DFT results

In the lab, unstrained Na2ZnBr4 (Pnma) shows a volume of 29.81 Å³/atom (diffraction).
Q: What does PBEsol give for Na2ZnBr4 in Pnma (-0.75% biaxial strain in the (001) plane)?
A: The atomic volume is 29.2 Å3/atom.

Q: What does r2SCAN give for monoclinic HfTi3VN5 in Cm, No. 8?
A: The density of states N(E) averaged over approximately EF ± 0.2 eV is 0.384 states/eV per atom.

Q: What does PBEsol give for monoclinic TaNbN2 in C2/m, No. 12?
A: The a is 12.19 angstrom, the length of lattice vector b is 2.950 angstrom, the c-axis length is 5.114 angstrom, the theoretical density is 12.02 g/cm^3, the ⟨dNN⟩ is 2.186 angstrom and the lattice parameter β (conventional cell) is 114.8 °.

Task: estimate the PBE result for tetragonal CdCoO2 in P-4m2, No. 115 (+1% uniaxial strain along [110], other dimensions held).
Answer: magnetic moment 0.00 Bohr magnetons per atom

Task: estimate the r2SCAN result for trigonal LiPdVF6 in P-31c, No. 163.
Answer: maximum site-projected spin moment 1.730 μB

Task: estimate the HSE06@PBE result for spinel ZnGa2O4 in Fd-3m, No. 227 (+2% uniaxial strain along [111]).
Answer: calculated smallest direct gap 4.308 eV

Q: What does r2SCAN give for trigonal Al2AsBi in P3m1, No. 156?
A: The G_VRH is 31.54 GPa, the VRH-averaged elastic modulus E is 79.58 GPa, the elastic stiffness c11 is 101.0 GPa, the elastic stiffness c12 is 38.61 GPa, the elastic stiffness c13 is 24.59 GPa and the elastic stiffness c33 is 123.1 GPa.

Task: estimate the LDA result for tetragonal YCd4BiO4 in P4/mmm, No. 123.
Answer: elastic stiffness c44 28.07 GPa

Q: What does PBE give for rhombohedral BaTi3O6 in R32, No. 155?
A: The magnetic moment is 0.20 Bohr magnetons per atom.

Q: What does PBEsol give for a 2D slab of MnCl2 (on the lattice of CoCl2)?
A: The ionization potential (IP) is 5.85 eV.

As measured, CuRh2O4 (tetragonally distorted spinel, I41/amd) has an ordered moment of 0.56 μB (powder, for Cu, 4 K, neutron scattering).
Task: estimate the PBEsol result for cubic CuRh2O4 in Fd-3m, No. 227.
Answer: maximum site-projected spin moment 0.207 μB

Q: What does LDA give for orthorhombic CdSSe4 in Pmn21, No. 31 (-0.8% uniaxial strain along [100])?
A: The effective mass of electrons is 0.29 m_0.

Q: What does optB88-vdW give for tetragonal SrCaTi2O6 in I-42m, No. 121 (-1.5% biaxial strain in the (001) plane) (remark: doubtful)?
A: The effective mass of electrons is 0.87 m_0.

Task: estimate the PBEsol result for In3Al3N2P4 in P3m1.
Answer: formation energy -0.26 eV/atom

Task: estimate the r2SCAN+rVV10 result for tetragonal YPbPS in P4/mmm, No. 123.
Answer: formation energy -1.28 eV/atom

Task: estimate the optB86b-vdW result for monoclinic Hf3ZrS6Se2 in Pm, No. 6 (+1.5% biaxial strain in the (001) plane).
Answer: effective mass of electrons 0.54 m_0